Computed values

Q: What does SCAN give for CuPt-ordered GaAlAs2 (space group R3m)?
A: The computed band gap E_g is 0.97 eV.

Q: What does HSE06@PBE give for CuPt-type In₀.₅Al₀.₅P ((0001) plane strained biaxially by -1.2%)?
A: The computed band gap E_g is 1.93 eV.
Measurements on In0.5Al0.5P (alloy, F-43m) find a smallest direct gap of 2.61 eV (film, 6e+17 carriers per cm³, p-type cladding layer in laser structure, photoreflectance).

Q: What does GGA-PBEsol give for MgZn3O4 (space group Cm) (+1% uniaxial strain along [001])?
A: The computed band gap E_g is 1.14 eV.
Measurements on MgZn3O4 (alloy, P63mc) find a band gap of 3.83 eV (film, optical absorption).

Q: What does vdW-DF-cx give for ZnGeO2 (space group Cmc21) (on the lattice of SnGeO2)?
A: The computed band gap E_g is 0.90 eV.

Task: estimate the DFT-LDA result for SnCSi₆ (space group P-42m) (+2.25% axial strain along [001] at fixed cross-section).
Answer: computed band gap E_g 0.00 eV

Task: estimate the r²SCAN result for cubic BaZrO₃ (space group Pm-3m) (at a pressure of 5 GPa).
Answer: computed band gap E_g 3.80 eV
Experiment gives BaZrO3 (perovskite, Pm-3m) at ambient pressure a band gap of 5.0 eV (powder, optical spectroscopy).

Q: What does HSE give for ordered Ta₀.₅Nb₀.₅P₂ (space group Cm) (+3.6% strain applied along the [100] axis) (remark: doubtful: the step to a band edge, which was taken from another method's bands, may not hold here)?
A: The computed band gap E_g is 0.00 eV.

Task: estimate the HSEsol result for wurtzite GaN (space group P63mc).
Answer: computed band gap E_g 3.20 eV
In the lab, it shows a band gap of 3.39 eV (wurtzite, 298 K).

Task: estimate the HSE06@PBE result for willemite-II Si₃N₄ (space group I-43d) ((110) plane strained biaxially by -4.5%).
Answer: computed band gap E_g 5.12 eV
When unstrained Si3N4 (amorphous) is measured, the band gap is 5.0 eV (298 K).

Q: What does HSE06@PBE give for δ-HAlO₂ (space group Pmn2₁)?
A: The computed band gap E_g is 7.98 eV.

Q: What does HSEsol give for rocksalt SrTe (space group Fm-3m)?
A: The computed band gap E_g is 2.31 eV.
Measurements on it find a smallest direct gap of 3.6 eV (optical spectroscopy).

Q: What does rev-vdW-DF2 give for SnPtS₄ (space group P2/m)?
A: The computed band gap E_g is 0.78 eV.

Task: estimate the HSE06@PBE result for WMoSTe3 (space group Pmc21) (+2% biaxial strain in the (001) plane) (remark: doubtful: the step to a band edge, which was taken from another method's bands, may not hold here).
Answer: computed band gap E_g 0.90 eV

Task: estimate the LDA+SOC result for a two-dimensional crystal of CaI₂ (lattice fixed to that of PbI₂).
Answer: computed band gap E_g 3.47 eV

Task: estimate the r²SCAN result for ordered In₀.₅Ga₀.₅AlO₃ (space group R3).
Answer: computed band gap E_g 3.99 eV

Task: estimate the GW (G0W0@PBE) result for rocksalt ZnO (space group Fm-3m).
Answer: computed band gap E_g 2.13 eV
Measurements on ZnO (P63mc) find a band gap of 3.37 eV (300 K).

Q: What does PW91 give for Mg₄Al₆O₁₂S (space group I-43m) (lattice fixed to that of Cd₄Al₆O₁₂S)?
A: The computed band gap E_g is 3.17 eV.

Q: What does MS2 give for Pb₃GeSn₂ (space group Imm2)?
A: The computed band gap E_g is 0.00 eV.

Q: What does HSE give for Ga₂O₂Se (space group I4/mmm)?
A: The computed band gap E_g is 0.00 eV.

Q: What does r²SCAN give for Au2CuSn3 (space group P-3m1) (+1.5% uniaxial strain along [0001])?
A: The computed band gap E_g is 0.00 eV.

Q: What does GGA-PBE give for CsAuBr₂Cl (space group Cm)?
A: The computed band gap E_g is 0.71 eV.

Task: estimate the rev-vdW-DF2 result for SnPbTe₂ (space group Pmn2₁).
Answer: computed band gap E_g 0.39 eV

Task: estimate the PBE0 result for CsPbCl₃ (space group Amm2).
Answer: computed band gap E_g 3.65 eV

Task: estimate the HSE03 result for a two-dimensional crystal of SnMoSe₃Te.
Answer: computed band gap E_g 0.00 eV

Q: What does LAK give for a sheet of BiI3?
A: The computed band gap E_g is 3.02 eV.

Q: What does GW (G0W0@PBE) give for TiPdSn (space group F-43m) (lattice fixed to that of HfPdSn)?
A: The computed band gap E_g is 0.53 eV.

Q: What does revTPSS give for Hf₃Co₄Ni₂Si₆ (space group F222) ((001) plane strained biaxially by +1%)?
A: The computed band gap E_g is 0.00 eV.

Task: estimate the HSE result for SnTiO2Te (space group Pmm2).
Answer: computed band gap E_g 0.00 eV

Q: What does GGA-PBE give for MnO2 (space group I4/m) (no spin)?
A: The computed band gap E_g is 0.00 eV.
In experiments on MnO2 (α, I4/m), the band gap is 1.3 eV.

Task: estimate the GGA-PBE result for PtPdSi₂ (space group Pmn2₁) (-3% strain applied along the [010] axis).
Answer: computed band gap E_g 0.00 eV

Q: What does GGA-PBEsol give for Ba₂SrHf₃O₉ (space group Cmmm) (at a pressure of 20 GPa)?
A: The computed band gap E_g is 3.68 eV.

Q: What does HSE give for ZnTe (space group P6₂22)?
A: The computed band gap E_g is 1.17 eV.
As measured, ZnTe (F-43m) has a band gap of 2.26 eV.